{"formula": "HfW2Ti5C8", "sg": "C2/m, no. 12", "case": "v_{Ti}× (site 1 of 3), 32-atom cell, from the pure elements", "xc": "PBE", "defect formation enthalpy ΔHf [eV]": 6.77}
{"formula": "Sn2S3Se", "sg": "P3m1", "case": "As substituting for S (site 3 of 3), 1 in 12", "xc": "PBE+D3", "remark": "doubtful", "total spin moment per cell [μB]": 0.111, "largest atomic spin magnetic moment [μB]": 0.029}
{"formula": "GaAl2", "sg": "C2/m", "case": "(100) surface, 21.0 Å film", "xc": "r²SCAN+D3(BJ)", "remark": "doubtful: it includes the strain energy of another functional's geometry", "surface energy γ [J m⁻²]": 0.92}
{"formula": "CrSi2", "sg": "I4/mmm, no. 139", "case": "(110) slab, 10.9 Å film", "xc": "PBEsol", "remark": "doubtful", "calculated band gap [eV]": 0.00, "lab value": "bulk CrSi2 (P6222): band gap = 0.35 eV"}
{"formula": "La2Ir2I", "sg": "P63/mmc, no. 194", "case": "v_{I}×, 30-atom cell, from the pure elements", "xc": "optB88-vdW", "remark": "doubtful: it includes the strain energy of another functional's geometry", "defect formation enthalpy ΔHf [eV]": 4.21}
{"formula": "Nb2C", "sg": "P-3m1", "case": "(10-10) surface, 10.9 Å film", "xc": "PET-OMAD-S (machine-learned potential)", "surface energy γ [J m⁻²]": 2.93}
{"formula": "Hg3ZnSe2TeS", "sg": "Pm, no. 6", "xc": "PET-MAD-S 1.6 (machine-learned potential)", "K0 [GPa]": 48}
{"formula": "SnSi3", "sg": "P-4m2, no. 115", "case": "In_{Sn}, 1 in 8", "xc": "PBE", "a-axis length [angstrom]": 4.049, "c lattice constant [angstrom]": 5.820, "mean dopant–neighbour distance over the 4 closest atoms [angstrom]": 2.572, "change in cell volume per atom [%]": -0.064}
{"formula": "AlB3N2P2", "sg": "Imm2, no. 44", "xc": "PBE+D3", "remark": "doubtful: it includes the strain energy of another functional's geometry", "E_f [eV/atom]": -0.28}
{"formula": "GaP", "case": "Ga_{i}×, 32-atom cell, Ga-rich", "xc": "SevenNet-l3i5 (machine-learned potential)", "defect formation enthalpy ΔHf [eV]": 2.42}
{"formula": "Al3P2As", "sg": "P3m1, no. 156", "case": "(11-20) slab, 7.8 Å film", "xc": "LDA", "CBM depth below vacuum [eV]": 4.60}
{"formula": "GeSiO4", "sg": "Cmmm, no. 65", "case": "v_{O}× (next to 2 Ge and 1 Si), 24-atom cell, from the pure elements", "xc": "r²SCAN+rVV10", "remark": "doubtful: it includes the strain energy of another functional's geometry", "defect formation enthalpy ΔHf [eV]": 5.32}
{"formula": "Si2GeSn", "sg": "R3m, no. 160", "case": "Sn_{i}×, 52-atom cell", "xc": "r2SCAN", "DOS near EF (about ±0.4 eV) [states/eV per atom]": 0.102}
{"formula": "CsSrCl3", "sg": "Cm, no. 8", "xc": "rev-vdW-DF2", "remark": "doubtful", "E_f [eV/atom]": -2.51}
{"formula": "TaSiC2", "sg": "R3m, no. 160", "xc": "r2SCAN", "a-axis length [angstrom]": 3.203, "c lattice constant [angstrom]": 16.60, "volumetric mass density [g/cm³]": 7.876, "mean distance to the closest neighbouring atom [angstrom]": 1.961, "shortest nearest-neighbor distance [angstrom]": 1.923}
{"formula": "ZrTiS2", "sg": "P4mm, no. 99", "case": "(110) slab, 4.9 Å film", "xc": "PET-OMat-S (machine-learned potential)", "surface energy γ [J m⁻²]": 0.45}
{"formula": "InHF2", "sg": "P4/mmm, no. 123", "case": "H_{i}×, 32-atom cell", "xc": "PBE", "remark": "doubtful", "largest atomic spin magnetic moment [μB]": 0.844}
{"formula": "InGa5AsSb5", "sg": "Cm, no. 8", "xc": "PET-OMat-S (machine-learned potential)", "cell volume per atom [Å3/atom]": 29.9}
{"formula": "GeSb2SeTe3", "case": "sheet", "xc": "PBE", "remark": "doubtful", "ionization potential [eV]": 4.42}
{"formula": "CuAl2-type AgIn2", "case": "v_{In}×, 24-atom cell, Ag-rich", "xc": "PBEsol", "remark": "doubtful: it includes the strain energy of another functional's geometry", "defect formation enthalpy ΔHf [eV]": 1.09}
{"formula": "AgCu2Al3", "sg": "P2/m", "case": "neutral Al vacancy (next to 4 Ag, 6 Al and 2 Cu), 36-atom cell, from the pure elements", "xc": "PBEsol", "defect formation enthalpy ΔHf [eV]": 0.61}
{"formula": "SnGeSiN4", "sg": "Pm, no. 6", "case": "v_{Ge}× (site 1 of 2), 28-atom cell, from the pure elements", "xc": "LDA", "remark": "doubtful: it includes the strain energy of another functional's geometry", "defect formation enthalpy ΔHf [eV]": 9.27}
{"formula": "TiTa7Al2C6", "sg": "P3m1", "xc": "r2SCAN", "E_f [eV/atom]": -0.73}
{"formula": "SnS2", "case": "atomically thin sheet", "xc": "HSEsol", "ionization potential [eV]": 7.45}